First-principles data

Compound	Symmetry	Case	observed	Theory	Remark	Result
Nb6C5N	P-31m	-	-	GGA-PBE	-	theoretical energy band gap 0.00 eV
Pd2Pt4Ge3(010) surface	Amm2	slab thickness = 11.6 Å	-	AM05	-	electron work function 4.84 eV
Ga2Al2N3P	P3m1	S_P defect, 1/4 substitution	-	DFT-LDA	-	density of electronic states g(E) within roughly 0.4 eV on either side of the Fermi level 0.085 states/eV per atom
rhombohedral LaGaO3	R-3c	(11-20) surface, 8.3 Å film	-	PBEsol+D3	-	CBM depth below vacuum 3.47 eV
ordered GaP0.5Sb0.5	R-3m	-	-	RPBE+D3	doubtful: it includes the strain energy of another functional's geometry	formation energy -0.04 eV per atom
IrPdSi2	Pmn21	-	-	GGA-PBEsol	-	density of electronic states g(E) within roughly 0.4 eV on either side of the Fermi level 0.191 states/eV per atom
AlN (aluminum nitride)	Fm-3m	Ga_Al defect, 1/16 substitution	-	GGA-PBEsol	-	energy of substitution 2.68 eV
Ge2SiC	P3m1	-	-	DFT-LDA	-	density of electronic states g(E) within roughly 0.2 eV on either side of the Fermi level 0.197 states/eV per atom
In2Bi	P63/mmc	-	-	GGA-PBEsol	-	volume per atom 27.8 Å^3/atom
fcc copper	-	-	volume = 11.60 Å³/atom (diffraction)	SevenNet-0 (machine-learned potential)	-	volume per atom 11.8 Å^3/atom
TaVNb2S8	-	atomically thin sheet	-	GGA-PBE	-	total magnetic moment per atom 0.15 Bohr magnetons per atom
AgSe(010) surface	C2/c	slab thickness = 8.2 Å	-	DFT-LDA	-	surface energy γ 0.78 J m-2
hexagonal MnNiGe	-	-	-	DFT-LDA	-	density of electronic states g(E) within roughly 0.2 eV on either side of the Fermi level 0.731 states/eV per atom; electron spin polarization in an energy window around EF -14.99 %; largest local magnetic moment (spin contribution) 2.521 μ_B
L12 Ni3Pt	Pm-3m	-	-	r2SCAN+rVV10	doubtful: the average over energy may be far from the value at the Fermi level itself, and can even change the other way	density of electronic states g(E) within roughly 0.4 eV on either side of the Fermi level 1.133 states/eV per atom
Ta4VC5	R-3m	P_C defect (site 1 of 3), 6.67% P substitution	-	optB88-vdW	-	density of electronic states g(E) within roughly 0.4 eV on either side of the Fermi level 0.409 states/eV per atom
ZrSeTe	P3m1	neutral Se interstitial, 27-atom cell, from the pure elements	-	DFT-LDA	doubtful: it includes the strain energy of another functional's geometry	defect formation energy 1.78 eV
SrLaAlO4	I4mm	Pb substituting for Al, 1 in 5	-	r²SCAN	-	energy of substitution 9.18 eV
Li3NbS4	P-43m	As substituting for S, 12.5% As	-	rSCAN	-	total spin moment ms of the cell 1 μ_B; largest local magnetic moment (spin contribution) 0.264 μ_B
ordered Sn0.5Ge0.25Si0.25O2	C2	-	-	r2SCAN+D3(BJ)-ATM	-	mean electronic dielectric constant ε∞ 2.850; n∞ (orientational average) 1.688
ordered Mg0.5Zn0.5O	C2	In_Zn defect (site 3 of 3), 1/9 substitution	-	GGA-PBEsol	-	energy of substitution 1.05 eV
Zn2CdMn3Te6	P312	-	-	GGA-PBE	not the ground state	volume per atom 25.1 Å^3/atom
TiMo2(010) surface	Fmmm	slab thickness = 9.1 Å	-	GGA-PBE	-	density of electronic states g(E) within roughly 0.2 eV on either side of the Fermi level 1.112 states/eV per atom
YLuF6	P2/m	-	-	GGA-PBEsol	-	unit-cell edge length a 4.293 Å; b-axis lattice constant 3.886 Å; c-axis lattice parameter 6.731 Å
CoCu	P-6m2	(11-20) surface, 6.1 Å film	-	GGA-PBE	doubtful	electron spin polarization in an energy window around EF -70.99 %
HfSeTe	P2/m	-	-	PBE+D3(BJ)	-	avg. interlayer spacing 6.418 Å
CdSiN2	R3m	-	-	GGA-PBEsol	-	formation energy -0.22 eV per atom
MgCdTe2	P3m1	-	-	GGA-PBEsol	-	theoretical maximum bandgap in the neighbourhood of the Fermi energy 1.234 eV; theoretical E_LUMO − E_HOMO 1.234 eV
ordered CdSn0.5Ge0.5O3	R3	Al_Ge defect, 1/4 substitution	-	GGA-PBEsol	doubtful	energy of substitution -1.64 eV
ordered Sc0.4In0.4Al0.2N	Imm2	-	-	GGA-PBEsol	-	formation energy -0.94 eV per atom
Nb2WCrN2(110) surface	P4mm	slab thickness = 4.3 Å	-	optB88-vdW	doubtful: it includes the strain energy of another functional's geometry	surface energy γ 2.45 J m-2
Fe5Co2	Fmmm	+1.2% biaxial strain in the (001) plane ({110} of the parent cubic lattice)	-	GGA-PBE	-	density of electronic states g(E) within roughly 0.4 eV on either side of the Fermi level 0.915 states/eV per atom; electron spin polarization in an energy window around EF -24.05 %; largest local magnetic moment (spin contribution) 2.666 μ_B
ordered K0.5Rb0.5TaO3	C2/m	-	-	DFT-LDA	doubtful	hole eff. mass (directional harmonic avg.) 5.385 m_e